At the PET-OMAD-S (machine-learned potential) level, CsBiRe₂O₈ (space group #164) (+3% biaxial strain parallel to (0001)) shows a cell volume per atom of 22.7 Å³ per atom. At the DFT (PBEsol) level, ordered Y₃In₀.₅Al₀.₅N₄ (space group #12) shows a cell volume per atom of 13.3 Å³ per atom. According to DFT (PBEsol), CsCu₃HfSe₄ (space group #215) (at the lattice parameters of RbCu₃HfSe₄) has an average nearest-neighbor distance ⟨d_NN⟩ of 2.538 angstrom and an average of the 4 shortest interatomic distances from the Cs site of 2.963 angstrom. According to DFT (PBEsol), YFeO₃ (space group #167) (at the lattice parameters of YAlO₃) has a DOS within ~0.2 eV of E_F of 0.704 states/eV per atom, a spin polarisation in the vicinity of the Fermi level of -61.31 % and a largest atomic spin magnetic moment of 2.072 Bohr magnetons. At the DFT (PBEsol) level, rutile-type CrO₂ shows a DOS within ~0.2 eV of E_F of 0.266 states/eV per atom, a spin polarisation in the vicinity of the Fermi level of 100 % and a largest atomic spin magnetic moment of 2.064 Bohr magnetons. When InBO3 (R-3c) is measured, the band gap is 5.4 eV (powder). According to DFT (LDA), calcite-type InBO₃ (space group #167) has a computed bandgap of 2.80 eV. Experiment gives unstrained Li2AuGe (F-43m) a volume of 14.68 Å³/atom (diffraction). At the DFT (PBE) level, Li2AuGe (space group F-43m) (-0.8% uniaxial strain along [001]) shows a cell volume per atom of 15.4 Å³ per atom. At the PBE+D3(BJ) level, ordered W₀.₂₅Mo₀.₇₅Te₂ (space group #6) shows a cell volume per atom of 24.4 Å³ per atom. At the MACE-MPA-0 (machine-learned potential) level, CdSnO3 (space group R32) shows a minimum optical phonon frequency ω_min at the Γ point (imaginary modes negative) of 75.11 cm-1. According to DFT (PBEsol), a free-standing 2D crystal of NbMo₂ReS₈ (+2% in-plane biaxial strain) has an average nearest-neighbor distance ⟨d_NN⟩ of 2.402 angstrom, a thickness t measured between outermost atomic centres of 3.146 angstrom, a minimum first-shell coordination distance d_min of Mo of 2.397 angstrom and a distance from molybdenum to the furthest atom in its first coordination sphere of 2.417 angstrom. At the LAK level, TiMoN (space group #119) (+1.6% biaxial strain parallel to (001)) shows a computed bandgap of 0.00 eV. Experiment gives Hf0.5Ti0.5O2 (phase not stated) a static permittivity of 34.6 (ceramic, furnace-cooled (low) form). At the DFT (PBEsol) level, ordered Hf₀.₅Ti₀.₅O₂ (space group #141) shows a static dielectric constant of 23.7. At the DFT (PBEsol) level, TaMoN₂ (space group #156) (uniaxial strain ∥ [0001]: +1%, transverse dimensions constant) shows a DOS within ~0.2 eV of E_F of 0.322 states/eV per atom, an energy difference ΔE with respect to the unstrained lattice of 2.370 meV atom⁻¹ and an applied uniaxial stress (σ > 0 for tension) of 7.594 GPa. At the DFT (PBE) level, PdNiGe2 (space group Pmn21) (+3.6% biaxial strain in the (001) plane) shows a unit-cell edge length a of 3.682 angstrom, a unit cell dimension b of 5.832 angstrom, a cell length c of 5.841 angstrom, a density ρ of 8.219 g cm⁻³, an average nearest-neighbor distance ⟨d_NN⟩ of 2.454 angstrom and a minimum first-shell coordination distance d_min of Pd of 2.454 angstrom. According to DFT (PBE), Na₂SnPbI₆ (space group #83) has a unit-cell edge length a of 8.586 angstrom, a cell length c of 6.189 angstrom, a density ρ of 4.124 g cm⁻³ and an average nearest-neighbor distance ⟨d_NN⟩ of 3.246 angstrom. According to DFT (PBE), Mo6SnS8 (space group R-3) (-0.8% biaxial strain in the (10-10) plane) (remark: doubtful) has a DOS within ~0.4 eV of E_F of 0.470 states/eV per atom. At the DFT (LDA) level, Cs₂Pt₃S₂Se₂ (space group #42) (-3% strain applied along the [100] axis) (remark: doubtful) shows a m_e* of 1.01 m_0. At the DFT (LDA) level, MnCo₂ (space group #164) (-1% strain applied along the [1-100] axis) shows a DOS within ~0.2 eV of E_F of 1.548 states/eV per atom, a Fermi velocity averaged over the Fermi surface of 2.862 10⁵ m/s, an energy difference ΔE with respect to the unstrained lattice of 1.316 meV atom⁻¹ and an applied uniaxial stress (σ > 0 for tension) of -4.649 GPa. At the DFT (PBEsol) level, HfTi3Si4 (space group Pmmm) (+3% biaxial strain in the (001) plane) shows a cell volume per atom of 15.3 Å³ per atom. According to DFT (r2SCAN), CaFe₂HfO₆ (space group #155) has a DOS within ~0.2 eV of E_F of 0.375 states/eV per atom, a spin polarisation in the vicinity of the Fermi level of -29.47 % and a largest atomic spin magnetic moment of 3.656 Bohr magnetons. According to DFT (PBE), SrMgCl₄ (space group #123) has a cell volume per atom of 25.3 Å³ per atom. According to DFT (PBE), LaNi₂Si₂ (space group #139) has a ρ × λ parallel to the c axis of 9.701 10⁻¹⁶ Ω m². In the lab, unstrained MnO (Fm-3m) shows a volume of 10.99 Å³/atom (diffraction). At the PET-OMat-S (machine-learned potential) level, MnO (space group #166) (-3% biaxial strain parallel to (0001)) shows a cell volume per atom of 11.1 Å³ per atom. At the DFT (PBEsol) level, ordered Cd₀.₅Zn₀.₅Te (space group #156) ((0001) in-plane biaxial strain of +1.6%, no out-of-plane cell relaxation) shows a hole effective mass (harmonic mean over directions) of 0.184 m_0, an energy difference ΔE with respect to the unstrained lattice of 4.471 meV atom⁻¹ and an average in-plane stress (σ_xx + σ_yy)/2 (tensile > 0) of 1.521 GPa.